Task: estimate the r2SCAN meta-GGA result for tetragonal TaTiNi2Ge4 (No. 99) (under 10 GPa).
Answer: volume 14 Å³ per atom

Q: What does r2SCAN meta-GGA give for B20 CoSi (No. 198) (under uniaxial strain of -1.5% in the [111] direction) (remark: without LO-TO splitting)?
A: The top optical phonon is 454 cm⁻¹.
In the lab, unstrained CoSi (P213) shows a highest zone-centre phonon of 420 cm⁻¹ (single crystal, infrared reflectivity).

Q: What does rVV10 give for RbH2I (Pmmn)?
A: The hole mass (harmonic mean over directions) is 1.674 m_e.

Q: What does SevenNet-l3i5 (machine-learned potential) give for monoclinic Cs2NaInBr4 (No. 10)?
A: The shear modulus (Hill average) is 6.01 GPa, the Young's modulus (Hill average) is 15.60 GPa, the Poisson's ratio (Hill average) is 0.297, the longitudinal speed of sound in a polycrystal is 2.397 km/s, the transverse speed of sound in a polycrystal is 1.289 km/s and the elastic Debye temperature is 123.8 K.

Q: What does rSCAN give for hexagonal NbPt3 (No. 194) (remark: doubtful: it includes the strain energy of another functional's geometry)?
A: The energy of formation is -0.7 eV per atom.

Q: What does DFT (PBEsol) give for Mo4RhPt3 (Amm2)?
A: The elastic Debye temperature is 450.5 K.

Q: What does BEEF-vdW give for rhombohedral InGa2B2Sb5 (No. 160)?
A: The density of states within about 0.2 eV of the Fermi level is 0.121 states/eV per atom.

Task: estimate the DFT (PBEsol) result for trigonal SrMgO2 (No. 152).
Answer: elastic Debye temperature 423.2 K

Q: What does HSE06 hybrid DFT give for tetragonal Y3PdZn2 (No. 123)?
A: The energy of formation is -0.6 eV per atom.

Q: What does r2SCAN meta-GGA give for Li2Ca4PNSe2 (I4/mmm)?
A: The volume is 22 Å³ per atom.

Q: What does HSE06 hybrid DFT give for orthorhombic Ca2MgO3 (No. 71) (under 4.5 GPa)?
A: The calculated smallest direct gap is 6.130 eV.

Task: estimate the DFT (PBEsol) result for tetragonal Hf2Ti2N3 (No. 139).
Answer: elastic constant C33 357.8 GPa, elastic constant C44 136.4 GPa, Poisson's ratio (Hill average) 0.271, longitudinal speed of sound in a polycrystal 6.371 km/s, transverse speed of sound in a polycrystal 3.572 km/s and elastic Debye temperature 518.0 K

Q: What does r2SCAN meta-GGA give for monoclinic GaAl6N3As4 (No. 12)?
A: The volume is 16 Å³ per atom.

Q: What does DFT-LDA give for BaIrNiCu (R3m) (+0.8% biaxial strain in the (0001) plane) (remark: doubtful)?
A: The mean Fermi velocity is 2.242 10⁵ m/s.

Task: estimate the DFT (PBEsol) result for AcAg2BS4 (I222).
Answer: hole mass (harmonic mean over directions) 0.422 m_e, shear modulus (Hill average) 28.61 GPa, Young's modulus (Hill average) 76.66 GPa, Poisson's ratio (Hill average) 0.340 and longitudinal speed of sound in a polycrystal 4.344 km/s

Q: What does HSE06 hybrid DFT give for orthorhombic Sr2CdSb2 (No. 36) (+1% axial strain along [001] at fixed cross-section)?
A: The calculated band gap is 1.3 eV.

Task: estimate the r2SCAN meta-GGA result for cubic Ti6PdSn (No. 200).
Answer: shear modulus (Hill average) 61.69 GPa, Young's modulus (Hill average) 160.1 GPa, elastic constant C11 231.7 GPa, elastic constant C12 81.92 GPa, elastic constant C44 54.19 GPa and Poisson's ratio (Hill average) 0.298

Task: estimate the r²SCAN+D3(BJ)-ATM result for monoclinic CsGaSe2 (No. 5) (remark: doubtful: it includes the strain energy of another functional's geometry).
Answer: energy of formation -1.1 eV per atom

Task: estimate the OFR2 result for AgNiP (F-43m).
Answer: volume 15 Å³ per atom

Q: What does DFT (PBEsol) give for cubic BaY2O4 (No. 227) ((110) plane strained biaxially by +1.5%)?
A: The volume is 17 Å³ per atom.

Q: What does r2SCAN meta-GGA give for cubic Ba3RaF8 (No. 221)?
A: The calculated band gap is 7.0 eV.

Task: estimate the HSE06 hybrid DFT result for triclinic Sr2LaRuO6 (No. 2) (remark: not the ground state).
Answer: energy of formation -2.4 eV per atom

Task: estimate the DFT-LDA result for RuCoNiAl3 (P4mm) (-2% biaxial strain in the (001) plane).
Answer: density of states within about 0.2 eV of the Fermi level 0.404 states/eV per atom, energy relative to the unstrained cell 10.79 meV/atom and mean in-plane stress, positive in tension -7.444 GPa

Task: estimate the DFT-LDA result for rhombohedral MgCd3S2Se2 (No. 160).
Answer: energy of formation -0.8 eV per atom